First-principles data

Task: estimate the revPBE+D3(BJ) result for Pb5Hg3S4Se4 (R3m).
Answer: cell volume per atom 33.3 Å^3/atom

Task: estimate the optB88-vdW result for AsBi3 (Cm).
Answer: cell volume per atom 33.3 Å^3/atom

Q: What does PBE give for trigonal MgHgZn2S4 (P3m1) (P3m1-ordered, unlike-pair fraction 40%)?
A: The cell volume per atom is 22.5 Å^3/atom.

Task: estimate the PBEsol result for rutile HfO2 (P42/mnm).
Answer: cell volume per atom 12.5 Å^3/atom
Experimentally, HfO2 (P21/c) has a volume of 11.53 Å³/atom (diffraction).

Q: What does PBE give for orthorhombic ordered PtGe0.5Si0.5 (Pmc2_1) (+1.5% (001) biaxial strain)?
A: The cell volume per atom is 16.4 Å^3/atom.

Q: What does PBEsol give for ilmenite-type LiNbO3?
A: The cell volume per atom is 11.0 Å^3/atom.
In the lab, it shows a volume of 11.26 Å³/atom (diffraction).

Q: What does WC give for monoclinic NiCu4 (C2/m) (-1.5% (001) biaxial strain)?
A: The cell volume per atom is 10.9 Å^3/atom.

Q: What does PBE give for rhombohedral Hg4Sb (R-3m)?
A: The cell volume per atom is 27.1 Å^3/atom.

Q: What does PBE give for monoclinic La2VGe6 (C2/m)?
A: The cell volume per atom is 21.6 Å^3/atom.

Q: What does PBE give for rhombohedral ordered Hf0.25Zr0.75O2 (R-3m)?
A: The cell volume per atom is 11.0 Å^3/atom.

Task: estimate the PET-OMAD-S (machine-learned potential) result for orthorhombic ordered Hf0.25Ti0.75O2 (C222) (+2.4% strain applied along the [010] axis).
Answer: cell volume per atom 12.0 Å^3/atom

Q: What does PBE give for orthorhombic Y3NiB7 (Cmcm)?
A: The cell volume per atom is 11.5 Å^3/atom.

Task: estimate the SevenNet-l3i5 (machine-learned potential) result for trigonal Mg2Pt2TlHgSi2 (P3m1) (+1.6% (0001) biaxial strain).
Answer: cell volume per atom 20.5 Å^3/atom

Q: What does rev-vdW-DF2 give for trigonal ordered GaTe0.5Se0.5 (P3m1)?
A: The cell volume per atom is 27.8 Å^3/atom.

Q: What does PBE+D3 give for LiCuS (P63/mmc)?
A: The cell volume per atom is 14.4 Å^3/atom.

Q: What does LDA give for hexagonal AlSn (P-6m2)?
A: The cell volume per atom is 23.8 Å^3/atom.